[DFT-LDA] BaPdS2 (Cmcm), (110) surface, 11.3 Å film: electron affinity χ = 3.08 eV
[r²SCAN+D3(BJ)-ATM] MoIr5 (C2/m), (010) surface, 3.8 Å slab: density of electronic states g(E) within roughly 0.2 eV on either side of the Fermi level = 1.300 states/eV per atom
[optB86b-vdW] WMoSe4 (R3m), neutral vacancy on the selenium sublattice (site 3 of 4), 24-atom simulation cell, with respect to the elemental phases (remark: doubtful: it includes the strain energy of another functional's geometry): E_form = 3.06 eV
[HSEsol] IrSn4 (P4/nbm), (100) surface, 12.7 Å film: computed band gap = 0.00 eV [experiment: bulk IrSn4 (I41/acd): band gap = 0 eV (a metal, no gap)]
[r2SCAN meta-GGA] Sr2Rh3Sb4 (Fmmm), (110) surface, 10.3 Å film: mean nearest-neighbour distance = 2.709 Å, film thickness measured between the outermost atomic centers = 10.33 Å, shortest nearest-neighbor distance = 2.516 Å
[r2SCAN meta-GGA] TlGeSbBr6 (P312), (11-20) surface, 3.6 Å slab: ionization potential (IP) = 6.59 eV
[DFT-LDA] SnGeS3 (P21/c), sheet, 1 layer: computed band gap = 1.81 eV [experiment: bulk SnGeS3 (P21/c): band gap = 2.23 eV]
[DFT (PBEsol)] Ge6Si5C (Pm), neutral Si vacancy (site 1 of 5), 72-atom cell (remark: doubtful: a label or description may not fit the structure that was computed): density of electronic states g(E) within roughly 0.4 eV on either side of the Fermi level = 0.142 states/eV per atom
[PET-MAD-S 1.6 (machine-learned potential)] Cd4SeSPo2 (I-4): bulk modulus = 43 GPa
[SCAN+rVV10] IrSb2 (P21/c), (010) surface, 9.8 Å film: E_vac − EF = 4.87 eV
[DFT-LDA] Cu5Al2Si (I4/mmm), (100) surface, 9.4 Å slab (remark: doubtful): density of electronic states g(E) within roughly 0.2 eV on either side of the Fermi level = 0.365 states/eV per atom
[DFT (PBEsol)] Sc3Au2Cu (P4/mmm), (101) surface, 9.4 Å slab: surface energy per unit area = 1.67 J/m2
[r2SCAN meta-GGA] Sc6SnSe5 (C2/m), indium-on-scandium substitution (site 1 of 2), 1/24 substitution: density of electronic states g(E) within roughly 0.4 eV on either side of the Fermi level = 0.503 states/eV per atom
[r2SCAN meta-GGA] LaPtAlSi2 (I4mm), (100) surface, 10.9 Å film: surface energy per unit area = 1.06 J/m2
[HSE06 hybrid DFT] TlFeBr4 (Pnna), (001) surface, 10.1 Å slab (remark: not the ground state): largest atomic spin magnetic moment = 4.004 μ_B
[N12] Zr3AlC2 MAX phase, zinc-on-aluminum substitution, 1/6 substitution: density of electronic states g(E) within roughly 0.4 eV on either side of the Fermi level = 0.375 states/eV per atom
[SevenNet-0 (machine-learned potential)] La2SbSe (R-3m), (11-20) surface, 4.4 Å slab: surface energy per unit area = 0.68 J/m2
[HSE06 hybrid DFT] Cs2TlAs (Amm2): ΔHf = -0.33 eV/atom
[PBEsol+SOC] alpha-GeTe (R3m), Ti substituting for Ge, 1 in 16 (remark: doubtful): computed maximum bandgap in the neighbourhood of the Fermi energy = 0.437 eV [experiment: undoped GeTe (R3m): optical gap = 0.5 eV]
[TM] Nb2W2S5Se3 (Pm), tellurium-on-selenium substitution (site 1 of 3), 1/6 substitution (remark: doubtful: it includes the strain energy of another functional's geometry): substitutional energy = 0.82 eV
[r²SCAN+rVV10] CaSnBr4 (C2/m): lattice constant a = 14.49 Å, lattice constant b = 4.250 Å, unit-cell edge length c = 7.463 Å
[DFT-LDA] AuCuSn2 (P-3m1), (10-10) surface, 7.3 Å film: E_vac − EF = 4.35 eV
[r2SCAN meta-GGA] Na3B20 (P2/m), fluorine-on-boron substitution (site 2 of 6), 1/40 substitution: lattice constant a = 5.670 Å, lattice constant b = 4.227 Å, unit-cell edge length c = 9.754 Å, mean dopant-site bond length (CN = 5) = 2.242 Å, ΔV_atom/V_atom = 2.453 %
[DFT (PBEsol)] InNiSb (F-43m), (110) surface, 4.4 Å slab: surface energy per unit area = 0.82 J/m2